First-principles data

Compound & Space group & System & Theory & Result & measured \\
\hline
CaO & I4/m & - & r2SCAN, averaged at 300 K, over all directions & average effective mass of holes 1.39 m_0 & - \\
In$_2$S$_2$Se & I4$_1$md & - & the study of doping limits (r2SCAN+rVV10, against HSE06's band edges) & p-type doping limit above the VBM 0.47 eV & - \\
NbP & P$\bar{6}$m2 & - & r²SCAN & theoretical VBM–CBM gap 0.00 eV & NbP (I41md): band gap 0 eV (a metal, no gap) \\
CHgTi$_2$ & P$\bar{3}$m1 & - & r²SCAN & formation energy per atom -0.61 eV atom⁻¹ & - \\
AgCO3 & Cmcm & - & r²SCAN & formation energy per atom -0.89 eV atom⁻¹ & - \\
CrVO4-type InO$_4$P & Cmcm & - & evGW0 from r2SCAN & minimum direct band gap (evGW0) 6.25 eV & - \\
CuBS2 & I-42d & - & r²SCAN & shallow-donor binding energy in the hydrogenic effective-mass approximation 78.9 meV; donor Bohr radius 10.0 angstrom; effective static dielectric constant seen by a point charge 9.1 & - \\
Ag$_2$CaCd$_{10}$ & Fmmm & - & r2SCAN+rVV10 & mass density 8.29 g/cm^3; decomposition energy ΔE$_d$ (compound minus competing phases) 25 meV/atom; cohesive energy (E$_{coh}$) 1.81 eV atom⁻¹; density of states at the Fermi level 0.40 per eV per atom & - \\
AlGa$_2$Ru$_2$ (001) & I4/mmm & - & r²SCAN & surface energy γ 0.91 J/m2 & - \\
As$_2$O$_5$ (011) & Pnma & - & r2SCAN+rVV10 & ionisation energy 9.49 eV & - \\
Ag$_2$BaS$_4$Si (100) & I$\bar{4}$2m & - & r2SCAN+rVV10 & ionisation energy 5.20 eV & - \\
CuNiPt$_4$ & P3m1 & - & r²SCAN & max. atomic moment 1.10 μB; μ_0M_s 0.21 T; magnitude of the spin polarization at the Fermi level 16 %; energy gain of the FM state over the most stable alternative spin configuration 5 meV per magnetic atom & - \\
Ag2CuTaTe4 & P-42m & - & r²SCAN & formation energy per atom -0.30 eV atom⁻¹ & - \\
Ti3O4 & Cmmm & - & r²SCAN & mass density 4.84 g/cm^3; decomposition energy ΔE$_d$ (compound minus competing phases) 80 meV/atom; cohesive energy (E$_{coh}$) 6.61 eV atom⁻¹; density of states at the Fermi level 0.40 per eV per atom & - \\
Sc6TaTe7I7 & R32 & - & r2SCAN+D4 & theoretical VBM–CBM gap 0.36 eV & - \\
wurtzite-derived N$_3$PZn$_2$ & - & - & HSE06 & theoretical VBM–CBM gap 4.16 eV & band gap 3.8 eV (powder, 295 K, diffuse reflectance) \\
LiCuAl & P3m1 & - & PBEsol & bulk modulus K 81 GPa & - \\
Zn16IrP7N24 & Pm & - & r2SCANh & theoretical VBM–CBM gap 1.63 eV & - \\
Na$_6$O$_{13}$Ta$_4$ & P2$_1$ & - & HSE06 & formation energy per atom -2.54 eV atom⁻¹ & - \\
InLuPt$_2$ & P6$_3$/mmc & - & r²SCAN & shear modulus of elasticity 43 GPa; elastic modulus (E) 116 GPa & - \\
BiSeTh$_2$ & R$\bar{3}$m & - & r2SCAN+rVV10 & mass density 10.49 g/cm^3; decomposition energy ΔE$_d$ (compound minus competing phases) 21 meV/atom; cohesive energy (E$_{coh}$) 5.73 eV atom⁻¹; density of states at the Fermi level 0.78 per eV per atom & - \\
MgCr2O7 & R-3m & - & r²SCAN & V/N 18.3 Å³/atom & - \\
Bi7As9O24 & P1 & Ge on As's site & derived from HSE06, and from the study of a defect (r2SCAN+rVV10, against HSE06's band edges) & energy distance of the dopant acceptor level from the valence or conduction band edge, whichever is closer 1.64 eV & - \\
AlBaLiMg$_2$N$_4$Sr & P2$_1$/m & - & a fit to the RPA's screening (on r2SCAN's bands) & inverse range of the dielectric screening 1.30 Å⁻¹ & - \\